First-principles data

When Ga substituting for Sn (site 1 of 2) in MgZnSn4O10 [Amm2] (1 in 12) is calculated with r²SCAN (remark: doubtful: it includes the strain energy of another functional's geometry), the substitutional energy is 1.51 eV. We ran rigid-ion Morse (force field) on the (001) surface of TiSiO4 [P2/c] (8.9 Å film) and found that its surface energy σ is 1.38 J/m². We ran PBE on the (11-20) facet of strontium calcium copper antimonide (SrCaCu2Sb2) [P-3m1] (t_film = 6.8 Å) and found that its ionization potential is 3.96 eV. When Co1 Ge1 Ni1 Si1 [Pmc21] is calculated with PBEsol, the a is 3.216 Å, the unit cell dimension b is 5.822 Å, the unit-cell edge length c is 5.234 Å, the crystal density is 7.399 g/cc, the nearest-neighbor distance averaged over all atoms is 2.283 Å and the shortest interatomic distance d_min is 2.271 Å. We ran PET-MAD-S 1.6 (machine-learned potential) on tantalum niobium nitride (TaNbN) [P4/nmm] and found that its c44 is 107.6 GPa. We ran PBEsol on the (001) facet of lead fluoride (PbF2) [P212121] (t_film = 4.0 Å) and found that its ionization potential is 6.58 eV. When a neutral O vacancy (next to 3 Ga) in InGaZnO4 [R3m] (28-atom cell, from the pure elements) is calculated with PBE+D3 (remark: doubtful: it includes the strain energy of another functional's geometry), the formation energy is 4.01 eV. We ran PBE+D3(BJ) on Cs2ZnBr4 [Pnma] and found that its formation energy is -1.76 eV atom⁻¹. When Pt3NiSi4 [P21/m] is calculated with r²SCAN, the formation energy is -0.63 eV atom⁻¹. We ran MACE-MPA-0 (machine-learned potential) on As substituting for Te (As_{Te}) (next to 3 Ti) in titanium molybdenum telluride (TiMoTe4) [P-6m2] (on 1 of 16 sublattice sites) (remark: doubtful: it includes the strain energy of another functional's geometry) and found that its substitutional energy is 0.55 eV. We ran PBEsol on a neutral Sn-site vacancy (V_{Sn}) (next to 4 Sn) in tin germanide (SnGe) [P3m1] (in the tin-rich limit, using a cell of 32 atoms) and found that its formation energy is 0.99 eV. We ran LDA on the (10-10) surface of ZrOs2 [P63/mmc] (13.4 Å film) and found that its DOS near EF (about ±0.2 eV) is 1.134 states/eV per atom. When the (101) facet of fct CoPt (t_film = 8.7 Å) is calculated with PBE, the surface energy σ is 1.70 J/m². We ran LAK on tantalum tin silicide (Ta6SnSi) [Pm-3] and found that its DOS near EF (about ±0.4 eV) is 0.872 states/eV per atom. We ran LAK on the (010) surface of AgCuS [Cmcm] (3.4 Å film) (remark: doubtful: it includes the strain energy of another functional's geometry) and found that its surface energy σ is 0.25 J/m². We ran PBE on hafnium titanium oxide (HfTiO4) [Pc] and found that its mean atomic volume is 11.1 Å³/atom. When the (100) facet of iron cobalt telluride (FeCoTe2) [Imm2] (t_film = 5.9 Å) is calculated with RPBE (remark: doubtful), the WF is 4.15 eV. When S substituting for Br (S_{Br}) in a sheet of Br1 Hf1 N1 (on 1 of 8 sublattice sites) is calculated with PBEsol, the a is 3.577 Å, the vertical height h between the lowest and highest atoms is 6.520 Å, the mean dopant-site bond length (CN = 6) is 2.814 Å and the change in the in-plane area per atom is -0.404 %. We ran PBEsol on the (10-10) facet of magnesium zinc selenide (MgZnSe2) [P63mc] (t_film = 10.6 Å) and found that its electron affinity is 4.65 eV. We ran PBEsol on a sheet of MgCdI4 and found that its ionization potential is 6.29 eV. We ran PBEsol on the (100) facet of Ag1 K1 S4 Sb2 [C2] (t_film = 17.1 Å) and found that its surface energy σ is 0.04 J/m². We ran SevenNet-0 (machine-learned potential) on tungsten molybdenum silicide (WMoSi4) [Imma] and found that its lowest ω_opt(Γ) (< 0 if imaginary) is 79.29 cm⁻¹. When magnesium zinc oxide (Mg2ZnO3) [P-3m1] (biaxial ε∥ = +3% in (0001) ∥ {111}_cubic) is calculated with PBEsol, the a is 3.086 Å and the unit-cell edge length c is 7.193 Å. When a sheet of MoSeTe [P63mc] (3 layers) is calculated with LDA (remark: doubtful), the ionization potential is 5.74 eV. We ran PBE on neutral antisite Ga on the Al sublattice (Ga_{Al}) in aluminum gallium phosphide (AlGaP2) [P-4m2] (32-atom supercell, referenced to the pure elements) and found that its formation energy is 0.40 eV. When the (010) facet of Cd3 S2 Se1 [Imm2] (t_film = 12.6 Å) is calculated with HSE06, the ionization potential is 6.37 eV. We ran PBE0@PBE on the (11-20) surface of MgCdS2 [P3m1] (4.1 Å film) and found that its calculated electronic band gap is 4.64 eV. When the (10-10) surface of wurtzite ZnTe [P63mc] (11.1 Å film) is calculated with HSE06@PBE, the calculated electronic band gap is 2.56 eV. When ZnTe (P63mc) is measured, the band gap is 2.3 eV (nanostructure, micro-photoluminescence of single nanowires at room temperature). We ran r²SCAN on the (11-20) facet of As1 Ga1 In1 Sb1 [R3m] (t_film = 6.5 Å) and found that its electron affinity is 4.62 eV. When Au substituting for Ni (Au_{Ni}) (next to 3 Cd, 2 Ni and 6 Ti) in intermetallic TiNiCd [P-62m] (11.1% Au-doped) is calculated with PBEsol, the DOS near EF (about ±0.4 eV) is 0.898 states/eV per atom. We ran PBE on the (11-20) facet of CuPt-ordered InGaSb2 (t_film = 11.4 Å) and found that its calculated direct band gap is 0.460 eV. Experiment gives bulk Ga0.5In0.5Sb (alloy, F-43m) a band gap of 0.43 eV. When a 2D slab of titanium tin selenide (TiSnSe4) [P2/m] (2-layer) is calculated with PBE+D3(BJ), the nearest-neighbor distance averaged over all atoms is 2.592 Å, the vertical height h between the lowest and highest atoms is 9.192 Å and the average spacing between neighboring layers is 6.005 Å.